DFT results

Within PET-OMAD-S (machine-learned potential), Sn3SiGe4 [P-43m] is found to have an average volume per atom of 26.5 A^3/atom.
Cd2MgZnTe4 [I-4] was studied in PET-MAD-S 1.6+D3(BJ) (machine-learned potential), where its average volume per atom equals 32.4 A^3/atom.
Within GGA-PBEsol, SnGeSb2 [I-42d] is found to have an average volume per atom of 25.5 A^3/atom.
W12TaMo [P-1] was studied in GGA-PBE, where its average volume per atom equals 16.3 A^3/atom.
Within rev-vdW-DF2, SrMgSe2 [P4/mmm] is found to have an average volume per atom of 27.0 A^3/atom.
CdZnTe2 [Cm] was studied in Stillinger-Weber (force field), where its average volume per atom equals 31.1 A^3/atom.
Within GGA-PBE, NbTa3O8 [P2/m] is found to have an average volume per atom of 12.0 A^3/atom.
Within vdW-DF2, CoNi2Cl5Br [Cm] is found to have an average volume per atom of 23.2 A^3/atom.
Within GGA-PBEsol, hexagonal diamond silicon [P63/mmc] is found to have an average volume per atom of 20.1 A^3/atom. Experimentally, Si (Fd-3m) has a volume of 20.02 Å³/atom (298 K, diffraction).
Within PET-OMat-S (machine-learned potential), LaZn3Pb2 [P6/mmm] is found to have an average volume per atom of 24.9 A^3/atom.
Within SevenNet-0 (machine-learned potential), Al3Zn [P63/mmc] is found to have an average volume per atom of 16.3 A^3/atom.
ZnTe [F-43m] was studied in PET-OMat-S (machine-learned potential), where its average volume per atom equals 29.5 A^3/atom. Experimentally, ZnTe (F-43m) has a volume of 28.22 Å³/atom (diffraction).
antimony selenide [Pnma] was studied in CHGNet 0.3.0+D3(BJ) (machine-learned potential), where its average volume per atom equals 24.5 A^3/atom. When it is measured, the volume is 27.09 Å³/atom (diffraction).
ecandrewsite (zinc metatitanate) was studied in rigid-ion Morse (force field), where its average volume per atom equals 10.4 A^3/atom.
Within r²SCAN, HfVN2 [P-6m2] is found to have an average volume per atom of 10.1 A^3/atom.
Within PET-OMat-S (machine-learned potential), MgCdZn3S5 [R3m] is found to have an average volume per atom of 21.9 A^3/atom.